crystal  space group  case  observed  theory  result
orthorhombic vanadium pentoxide  Pmmn, No. 59  -  a = 11.51, c = 4.37 Å (single crystal, on the paper's own axes)  DFT (PBEsol)  lattice constant a 3.537 Å; lattice constant b 11.51 Å; lattice constant c 4.369 Å
CsB2TaO6  Pmn21  -  a = 7.548, b = 3.906, c = 9.771 Å (diffraction, on the paper's own axes)  r2SCAN meta-GGA  lattice constant a 7.607 Å; lattice constant b 3.909 Å; lattice constant c 9.835 Å
monoclinic tantalum triselenide  P2₁/m, No. 11  Y incorporated on the Ta sublattice (Y_Ta) (site 2 of 2), sublattice concentration 1/8  -  r²SCAN+rVV10  lattice constant a 9.932 Å; lattice constant b 3.562 Å; lattice constant c 10.56 Å; mean distance from the doped site to its 8 nearest neighbours 2.882 Å; change in volume per atom 2.776 %
monoclinic ordered Sb₂Se₁.₅Te₁.₅  Cm, No. 8  -  -  rVV10  lattice constant a 7.397 Å; lattice constant b 4.267 Å; lattice constant c 19.79 Å
tetragonal ScSi₂TaO₈  I4̄, No. 82  Zr incorporated on the Sc sublattice (Zr_Sc), sublattice concentration 1/4  -  r2SCAN meta-GGA  lattice constant a 4.680 Å; lattice constant c 10.33 Å; mean distance from the doped site to its 8 nearest neighbours 2.189 Å; change in volume per atom 0.563 %
monoclinic Ti₈C₃N₂  C2/m, No. 12  -  -  r2SCAN meta-GGA  lattice constant a 10.48 Å; lattice constant b 6.056 Å; lattice constant c 5.249 Å; density 4.744 g/cm³; mean distance to the nearest neighbour 2.086 Å; β of the conventional cell 110.1 °
Ru2Ni3Cu2  R3m  -  -  r2SCAN meta-GGA  lattice constant a 2.587 Å; lattice constant c 43.15 Å
BaLa5Sb6  C2/m  Zr substituting for La (site 3 of 3), 1 in 15  -  r2SCAN meta-GGA  lattice constant a 8.082 Å; lattice constant b 14.01 Å; lattice constant c 8.075 Å; mean distance from the doped site to its 6 nearest neighbours 3.060 Å; change in volume per atom -1.838 %
MnCo4In  F-43m  -  -  r2SCAN meta-GGA  lattice constant a 6.787 Å
orthorhombic tungsten monoboride  -  P incorporated on the B sublattice (P_B), 12.5% P doping  -  r2SCAN meta-GGA  lattice constant a 3.156 Å; lattice constant b 8.564 Å; lattice constant c 3.196 Å; mean distance from the doped site to its 2 nearest neighbours 2.145 Å; change in volume per atom 4.374 %
V2MoCr  Fm-3m  Mn substituting for Mo, 1 in 8  -  r2SCAN meta-GGA  lattice constant a 5.939 Å; mean distance from the doped site to its 8 nearest neighbours 2.519 Å; change in volume per atom -1.222 %
tetragonal La₃Al₂  P4/mbm, No. 127  -  -  r2SCAN meta-GGA  lattice constant a 8.146 Å; lattice constant c 4.753 Å
orthorhombic Sr₂MgAu₄In₃  C222, No. 21  Li incorporated on the Au sublattice (Li_Au) (site 1 of 3), sublattice concentration 1/12  -  r2SCAN meta-GGA  lattice constant a 6.627 Å; lattice constant b 6.601 Å; lattice constant c 11.31 Å; mean distance from the doped site to its 4 nearest neighbours 2.755 Å; change in volume per atom -0.289 %
TiRhAs  P31m  Mn substituting for Ti, 1 in 9  -  r2SCAN meta-GGA  lattice constant a 6.461 Å; lattice constant c 3.736 Å; mean distance from the doped site to its 11 nearest neighbours 2.820 Å; change in volume per atom 0.150 %
tetragonal cadmium telluride  P4₂/mnm, No. 136  I incorporated on the Te sublattice (I_Te), sublattice concentration 1/16  -  r2SCAN meta-GGA  lattice constant a 8.055 Å; lattice constant c 4.659 Å; mean distance from the doped site to its 4 nearest neighbours 3.106 Å; change in volume per atom 1.792 %
InSnBi  F-43m  -  -  r2SCAN meta-GGA  lattice constant a 7.408 Å
monoclinic LaAgSeTe  P2₁/c, No. 14  -  -  HSE06 hybrid DFT  lattice constant a 6.842 Å; lattice constant b 8.008 Å; lattice constant c 7.892 Å; β of the conventional cell 95.48 °
CoIrSi4  P4/mmm  Cu substituting for Ir, 1 in 4  -  r2SCAN meta-GGA  lattice constant a 3.810 Å; lattice constant c 5.659 Å; mean distance from the doped site to its 8 nearest neighbours 2.430 Å; change in volume per atom -0.750 %
Co5Pt4  -  (110) film, about 11 Å thick ({100} on the underlying cubic axes)  -  DFT (PBEsol)  lattice constant a 3.733 Å; lattice constant b 11.05 Å; mean distance to the nearest neighbour 2.456 Å; height between the outermost atoms 9.043 Å
monoclinic ordered ZnS₀.₂Te₀.₈  Cm, No. 8  I incorporated on the Te sublattice (I_Te) (site 2 of 2), sublattice concentration 1/12  -  r2SCAN meta-GGA  lattice constant a 7.312 Å; lattice constant b 21.25 Å; lattice constant c 4.278 Å; mean distance from the doped site to its 4 nearest neighbours 2.872 Å; change in volume per atom 1.827 %
trigonal BiSb₂Te₃  P3̄m1, No. 164  -  -  r²SCAN+D3(BJ)  lattice constant a 4.344 Å; lattice constant c 24.21 Å
orthorhombic NbPt₂  Immm, No. 71  Na incorporated on the Nb sublattice (Na_Nb), sublattice concentration 1/9  -  r2SCAN meta-GGA  lattice constant a 2.818 Å; lattice constant b 3.948 Å; lattice constant c 8.543 Å; mean distance from the doped site to its 12 nearest neighbours 2.823 Å; change in volume per atom 0.147 %
CaIrIn2  Cmcm  -  -  r2SCAN meta-GGA  lattice constant a 4.254 Å; lattice constant b 10.52 Å; lattice constant c 8.033 Å; density 8.534 g/cm³; mean distance to the nearest neighbour 2.820 Å; shortest distance between two atoms 2.765 Å
BaNiGe3  Fmm2  -  -  r2SCAN meta-GGA  lattice constant a 6.328 Å; lattice constant b 6.339 Å; lattice constant c 10.10 Å; density 6.786 g/cm³; mean distance to the nearest neighbour 2.625 Å; mean distance from Ni to its 5 nearest neighbours 2.453 Å